revTPSS gives tungsten chromium oxide (WCrO6) in P4mm a V/N of 14 Å³ per atom.
PW91 predicts that zinc blende SiGe has a computed band-gap energy of 0.7 eV. In experiments on Si0.5Ge0.5 (alloy, amorphous), the optical gap is 1.45 eV (film, hydrogenated a-Si,Ge:H, about 50 at.% Ge, glow discharge, Tauc plot).
LDA gives scandium gallium aluminum nitride (Sc4Ga3AlN8) in Pm (remark: doubtful: it includes the strain energy of another functional's geometry) a heat of formation of -1.5 eV per atom.
MACE-MPA-0 (machine-learned potential) gives LiInO2 in R-3m a Voigt–Reuss–Hill shear modulus of 42.75 GPa, a Young's modulus (Voigt–Reuss–Hill average) of 111.3 GPa, a Γ-point frequency of the computational cell's topmost phonon branch of 488.8 1/cm, a VRH Poisson's ratio of 0.302, a polycrystalline longitudinal sound velocity of 5.171 km s⁻¹ and a shear sound speed (polycrystalline) of 2.752 km s⁻¹.
r²SCAN predicts that TaNbO4 in Pmmm (+0.5% uniaxial strain along [010]) has an average DOS within approximately ±0.4 eV of the Fermi level of 0.381 states/eV per atom, a ΔE vs. the undeformed cell of 0.362 meV atom⁻¹ and a σ_uniaxial (tensile > 0) of 2.456 GPa.
GGA-PBEsol predicts that ZnSiN2 in R3m has a V/N of 10 Å³ per atom.
WC predicts that MnSe in I-4m2 (-2.4% biaxial strain in the (110) plane) has a magnetic moment of 0.0 Bohr magnetons per atom.
GGA-PBE predicts that lanthanum scandium bismuth oxide (LaScBi2O6) in R3 has a lowest zone-center optical phonon frequency (negative if imaginary) of 69.49 1/cm, a mean electronic dielectric constant ε∞ of 5.816, a zero-frequency electronic refractive index (directional average) of 2.412 and a linear birefringence (e-ray index minus o-ray index) of -0.065.
GGA-PBE predicts that L12 Pt3Sn in Pm-3m (external pressure of 8 GPa) has an a-axis lattice constant of 4.011 angstrom, a density of 18.11 g cm⁻³, an avg. NN distance rNN of 2.837 angstrom, a distance from platinum to the closest atom in its first coordination shell of 2.837 angstrom, a largest Pt–ligand distance in the first coordination shell of 2.837 angstrom and a volume strain εV of -3.579 %. In experiments on Pt3Sn (ordered Cu3Au type, Pm-3m) at ambient pressure, a = 3.993 Å.
GGA-PBEsol predicts that A15 V3Si (constrained to the V3Ge lattice) has a lowest zone-center optical phonon frequency (negative if imaginary) of 86.14 1/cm.
GGA-PBEsol predicts that indium tin bromide (InSnBr3) in Pnma has a reciprocal of the direction-averaged inverse hole effective mass of 0.711 m_0.
PBE+U predicts that cadmium zinc chromium oxide (CdZn3Cr4O12) in Im-3 has an a-axis lattice constant of 7.421 angstrom.
PBE+D3(BJ) gives 3R-WS2 in R3m (uniaxially strained by -1% along [0001]) a V/N of 17 Å³ per atom. Experiment gives unstrained WS2 (R3m) a volume of 17.74 Å³/atom (diffraction).
MACE-MPA-0 (machine-learned potential) gives silver aluminum oxide (AgAlO2) in P3m1 (remark: without LO-TO splitting) a highest phonon wavenumber at q = 0 (without LO–TO splitting) of 882 1/cm. In experiments on AgAlO2 (3-layer polytype, R-3m), the highest zone-centre phonon is 711 cm⁻¹ (powder, Raman).
GGA-PBEsol predicts that Ni2CuSn intermetallic in F-43m (external pressure of 4.5 GPa) has a V/N of 13 Å³ per atom. In experiments on Ni2CuSn (Fm-3m) at ambient pressure, the volume is 13.05 Å³/atom (diffraction).
PET-OMat-S+D3(BJ) (machine-learned potential) gives Ga3P2As in Imm2 a V/N of 21 Å³ per atom.
PBE+U predicts that GdTlVO4 in Pnma has a heat of formation of -2.6 eV per atom.
r²SCAN gives BiOF in R-3m a computed band-gap energy of 3.5 eV. In the lab, BiOF (P4/nmm) shows a band gap of 3.4 eV.
GGA-PBEsol gives InAlNAs in P3m1 a V/N of 19 Å³ per atom.
GGA-PBEsol predicts that PbZnS2 in Cm (-0.75% biaxial strain in the (010) plane) has a reciprocal of the direction-averaged inverse hole effective mass of 0.407 m_0, a ΔE vs. the undeformed cell of 0.822 meV atom⁻¹ and an average in-plane stress (tensile positive) of -0.387 GPa.
PET-OMat-S (machine-learned potential) gives calcium strontium titanium oxide (CaSrTi2O6) in Pmm2 ((001) plane strained biaxially by -1.5%) a ΔE vs. the undeformed cell of 2.184 meV atom⁻¹ and an average in-plane stress (tensile positive) of -1.268 GPa.
PBE+U predicts that cesium potassium manganese fluoride (CsKMnF5) in C2/m has a magnetic moment of 0.5 Bohr magnetons per atom.
GGA-PBE predicts that cadmium zinc oxide (CdZn2O3) in P63mc (remark: doubtful: the gap is so narrow that the bands may be crossed or inverted) has a computed minimum direct energy gap of 0.137 eV.
GGA-PBE gives Cu6TeSe5 in P3m1 a heat of formation of -0.1 eV per atom.
PET-OMAD-S (machine-learned potential) gives KNaCl2 in R-3m a heat of formation of -1.9 eV per atom.
GGA-PBEsol gives yttrium scandium indium nitride (YScInN3) in Imm2 ((001) plane strained biaxially by -2.4%) a ΔE vs. the undeformed cell of 19.07 meV atom⁻¹ and an average in-plane stress (tensile positive) of -9.934 GPa.
revPBE predicts that tetragonal InTe in I4/mcm (at 4 GPa) has a computed band-gap energy of 0.0 eV. When InTe (tetragonal TlSe-type, I4/mcm) at ambient pressure is measured, the band gap is 0.4 eV (77 K, scanning tunnelling spectroscopy).
GGA-PBE gives molybdenum zirconium niobium nitride (Mo3ZrNb2N6) in P3m1 a V/N of 11 Å³ per atom.
MACE-MPA-0 (machine-learned potential) gives LiSr2Ge3 in Pnnm (-2% uniaxial strain along [010]) a ΔE vs. the undeformed cell of 2.169 meV atom⁻¹ and a σ_uniaxial (tensile > 0) of -1.384 GPa.
GGA-PBE gives cobalt silver phosphide (CoAgP4) in P21/c a V/N of 15 Å³ per atom.
PET-MAD-S 1.6 (machine-learned potential) predicts that a sheet of HfZrSe4 (+3% uniaxial strain along a shortest lattice vector) (remark: without LO-TO splitting) has a highest phonon wavenumber at q = 0 (without LO–TO splitting) of 236 1/cm.
SevenNet-l3i5 (machine-learned potential) gives rubidium carbide (RbC8) in P6/mmm (uniaxially strained by -1% along [0001]) a V/N of 14 Å³ per atom.